Simulation summary

formula  symmetry  system  functional  remark  result  experimental value
TiDySbO₆  P312, no. 149  -  HSE06  4f levels left out  calculated smallest direct gap 4.88 eV; calculated energy gap including spin-orbit interaction 4.71 eV  -
Sr3MoO6  Cmc21  -  r²SCAN  -  theoretical density 4.15 g cm⁻³; formation energy with respect to competing phases 122 meV atom⁻¹; cohesive energy per atom 5.56 eV atom⁻¹  -
GaNa₃S₃  P2₁/c, no. 14  -  r²SCAN  -  volume per atom 22.4 Å³ per atom  -
Ga₈Se  I4/mmm, no. 139  wavelength: 555, thickness: 200  PBEsol  -  smallest eigenvalue of the plasma frequency tensor 7.53 eV; principal plasma energy ratio ħω_p,mid/ħω_p,max 0.93; optical reflectance for 555 nm light 89 %; −ε_1/ε_2 at 555 nm 2.35; CIELAB L* 95.4; redness (a*) 0.00  -
SnHf₃O₈  P1̄, no. 2  -  r²SCAN  -  B_0 201 GPa  -
Sc₅GeS₅  C2/m, no. 12  -  r2SCAN+rVV10  -  theoretical density 3.52 g cm⁻³; formation energy with respect to competing phases 11 meV atom⁻¹; cohesive energy per atom 5.69 eV atom⁻¹; density of states at the Fermi level 0.20 per eV per atom  -
In2Bi  P63/mmc  -  r2SCAN+rVV10, from the Fermi surface  -  mean plasma energy ħω_p 6.41 eV  -
NiP₂O₆  C2/c, no. 15  (101̄) face  r2SCAN+U  -  surface energy 0.88 J/m2  -
NbEuLaSrO₆  P1̄, no. 2  -  r²SCAN  -  G-modulus 55 GPa; Young's modulus of elasticity 145 GPa  -
RhLi₄H₄  I4/m, no. 87  -  phonons alone in r2SCAN, at 300 K  -  electron λ_mfp (300 K, r2SCAN, any SOC correction applied) 14.3 nm; phonon-limited electrical resistivity at 300 K 15.63 micro-ohm cm  -
Ca₂GeO₄  Pnma, no. 62  -  r2SCAN+rVV10  -  volume per atom 14.3 Å³ per atom  volume = 14.46 Å³/atom (295 K, diffraction)
K2DyCl5  Pnma  -  r2SCAN+rVV10  -  volume per atom 25.8 Å³ per atom  -
elpasolite TmNaCs₂Cl₆  -  -  r²SCAN  -  theoretical density 3.66 g cm⁻³; formation energy with respect to competing phases -28 meV atom⁻¹  -
MnNiAg₂O₄  P2/m, no. 10  (100) face  r2SCAN+U  may be polar  surface energy 0.96 J/m2  -
ZnCd₂Te₃  Cc, no. 9  temperature: 300  PBEsol  -  κ_L in the highest-conductivity direction (BTE, PBEsol, 300 K) 4.72 W m-1 K-1; average κ_L at 300 K without isotope scattering (PBEsol, phonon BTE) 4.49 W m-1 K-1; proportion of heat-carrying phonon scattering caused by 4-phonon interactions at 300 K (Peierls-Boltzmann equation, DFT-PBEsol) 22.3 %; Λ_50 (PBEsol phonon BTE, 300 K) 191.1 nm; phonon thermal conductivity in the a direction at 300 K from the BTE with PBEsol force constants 4.71 W m-1 K-1; κ_ph,b (300 K, PBEsol BTE) 4.33 W m-1 K-1  -
Li₂GeO₃  Cmc2₁, no. 36  -  r²SCAN  -  κ_L along the highest-κ direction at 300 K (r2SCAN, BTE) 17.20 W m-1 K-1; relative increase in r²SCAN κ_lat at T = 300 K on removing phonon-isotope scattering 2.56 %  -
NaCa2OsO6  P21/c  (011) surface  r²SCAN  -  surface energy 0.78 J/m2  -
Zn₃CdTe₄  P4̄3m, no. 215  -  a calculation of effective masses (r2SCAN on HSE06's structure, without spin-orbit coupling)  -  conduction-band density of states effective mass 0.11 m_0; hole DOS mass 1.73 m_0; average hole effective mass 0.57 m_0; minimum energy separation to the next conduction band for states near the CBM 0.99 eV; m*_e along the lightest axis 0.12 m_0; largest principal value of the conduction-band effective mass tensor 0.12 m_0  -
AlSiP  R3m  plane: (1 0 1), donors: 5, acceptors: 5, bias: 2, permittivity: 27.4  HSE06 with spin-orbit coupling, on the junction's k-mesh  -  calculated E_g of the junction material (with SOC) 1.73 eV  -
GaLuO₃  P6₃cm, no. 185  -  HSE06  -  calculated smallest direct gap 4.60 eV; theoretical density 8.19 g cm⁻³; formation energy with respect to competing phases 14 meV atom⁻¹  GaLuO3 (phase not stated): density = 8.8 g/cm³
SnRhTh  P6̄2m, no. 189  -  r2SCAN with the coupling to phonons  -  electronic specific heat coefficient γ calculated with r2SCAN 1.93 mJ/(mol K²)  -
NaSb3O4Cl2  Amm2  temperature: 300, mass of: Cl, mass: 127.0  Boltzmann equation in r2SCAN+rVV10, with Cl's mass set to 127  -  coherence fraction κ_C/(κ_P + κ_C) at 300 K from r2SCAN BTE calculations with one element's mass modified 12.23 %; relative weight of four-phonon processes in the scattering of heat-conducting phonons at 300 K after changing the mass of one atomic species (r2SCAN Boltzmann transport) 14.2 %; mean free path above which phonons carry half of the heat at 300 K (Boltzmann transport equation, r²SCAN, altered mass for one element) 11.4 nm; κ_L along a at 300 K (BTE, r2SCAN, one element's mass modified) 3.12 W m-1 K-1; b-axis lattice thermal conductivity at 300 K (BTE, r2SCAN) with the atomic mass of one element changed 3.05 W m-1 K-1; phonon thermal conductivity in the c direction at 300 K from the BTE with r2SCAN force constants and one element assigned a different mass 1.28 W m-1 K-1  -
IrSbSe4  C2/m  -  r2SCAN+rVV10  -  volume per atom 23.9 Å³ per atom  -
W₃Ba₂O₁₀  C2/m, no. 12  -  r2SCANh  -  volume per atom 13.4 Å³ per atom  -